Simulation summary

HSE06@PBE run on zinc-blende AlP (F-43m) finished: theoretical minimum direct band gap = 4.139 eV; vs experiment: smallest direct gap = 3.62 eV (zincblende, 300 K, excitonic gap, photoluminescence)
PBE0@PBE run on NaNbN₂ (R3̄m), [11̄00] axis strained by +2%, remaining dimensions unchanged finished: theoretical minimum direct band gap = 3.006 eV
GW (G₀W₀@PBE) run on gallium nitride (GaN), +3% (0001) biaxial strain, out-of-plane dimension fixed finished: theoretical minimum direct band gap = 2.541 eV; vs experiment: unstrained GaN (wurtzite, P63mc): band gap = 3.4 eV (optical)
HSE03 run on Ba₂SnTiO₆ (P4mm), +4.5% [001]/[100] shear strain finished: theoretical minimum direct band gap = 4.336 eV
HSE06@PBE run on Cd6S2Se3Te (P31m), -1.2% uniaxial strain along [0001] finished: theoretical minimum direct band gap = 1.670 eV
HSE06@PBE run on WSeTe (P6₃mc), [112̄0] axis strained by +2%, remaining dimensions unchanged finished: theoretical minimum direct band gap = 1.808 eV
HSE06@PBE run on Al2PAs (P3m1) finished: theoretical minimum direct band gap = 2.713 eV
HSE06@PBE run on Ga₃AlN₄ (Pm), at a pressure of 4 GPa finished: theoretical minimum direct band gap = 3.889 eV; vs experiment: Ga3AlN4 (alloy, P63mc): band gap = 3.95 eV (film, 106 nm, 300 K, spectroscopic ellipsometry)
HSE06@PBE run on Hf₃ZrS₈ (C2/m), [001] axis strained uniaxially by +3% finished: theoretical minimum direct band gap = 1.794 eV
AM05 run on spinel MgRh2O4 (Fd-3m) finished: theoretical minimum direct band gap = 1.046 eV
HSE03 run on BaPbTi2O6 (Amm2), +1.5% biaxial strain in the (001) plane, other dimensions held finished: theoretical minimum direct band gap = 3.576 eV
PBE run on LaScTa₂O₈ (Cm), +2% (001) biaxial strain finished: theoretical minimum direct band gap = 3.674 eV
GW (G₀W₀@PBEsol) run on Al3NP2 (P3m1), +3% biaxial strain in the (0001) plane finished: theoretical minimum direct band gap = 0.974 eV
HSE06@PBE run on AsPO₅ (Cc) finished: theoretical minimum direct band gap = 4.768 eV
PBE run on MoWO₆ (P4/mmm), +1.5% (001) biaxial strain, out-of-plane dimension fixed finished: theoretical minimum direct band gap = 0.166 eV
PBE run on GeBiSb₃Te₇ (P3m1), +1% (0001) biaxial strain (remark: doubtful: the gap is so narrow that the bands may be crossed or inverted) finished: theoretical minimum direct band gap = 0.139 eV
GW (G₀W₀@PBE) run on CsSrCl3 (Cm) finished: theoretical minimum direct band gap = 7.770 eV
HSE06 run on Mg₂SnSiAs₄ (I4̄), -1% (110) biaxial strain finished: theoretical minimum direct band gap = 1.896 eV
RPBE run on Cu2ZnSnS4 (I-4) finished: theoretical minimum direct band gap = 0.292 eV
PBE0 run on GaB3N2P2 (Imm2), +1.6% biaxial strain in the (010) plane finished: theoretical minimum direct band gap = 3.053 eV
PBE run on barium titanate (BaTiO₃) (I4/m), +2% (001) biaxial strain, out-of-plane dimension fixed finished: theoretical minimum direct band gap = 2.707 eV; vs experiment: unstrained BaTiO3 (tetragonal, P4mm): smallest direct gap = 3.13 eV (single crystal, 298 K, from k^2 extrapolation, optical absorption edge)
vdW-DF run on K₃Ta₂NbO₉ (P4/mmm), +2% (110) biaxial strain finished: theoretical minimum direct band gap = 2.152 eV
HSE03 run on CuAlAsCl (R3m) finished: theoretical minimum direct band gap = 2.084 eV
HSE06@PBE run on CsY2CAs (P4mm), -1% biaxial strain in the (001) plane finished: theoretical minimum direct band gap = 1.349 eV
HSE06@PBE run on InAl₃N₄ (C2/m) finished: theoretical minimum direct band gap = 3.049 eV
PBE+D3 run on CdZnSe₂ (Pmc2₁) finished: theoretical minimum direct band gap = 1.073 eV; vs experiment: CdZnSe2 (alloy, F-43m): band gap = 2.1 eV (experimental value quoted from Adachi's 2009 compilation)
HSE06@PBE run on In2SeS (P-6m2), +0.8% biaxial strain in the (0001) plane finished: theoretical minimum direct band gap = 1.047 eV
B3LYP run on GaScBN₃ (P3m1), lattice parameters set to GaAlBN₃ values finished: theoretical minimum direct band gap = 4.614 eV
r²SCAN run on Ba2YInSe5 (Cmc21) finished: theoretical minimum direct band gap = 1.624 eV; vs experiment: band gap = 2.31 eV (powder, diffuse reflectance)
GW (G₀W₀@PBE) run on β-gallium selenide (P6₃/mmc) finished: theoretical minimum direct band gap = 1.744 eV; vs experiment: smallest direct gap = 1.97 eV (powder, diffuse reflectance)
LDA run on Ba₄HfSnZr₂O₁₂ (P4/mmm) finished: theoretical minimum direct band gap = 3.225 eV
GW (G₀W₀@PBE) run on Mg₂GeSiO₆ (R3) finished: theoretical minimum direct band gap = 6.982 eV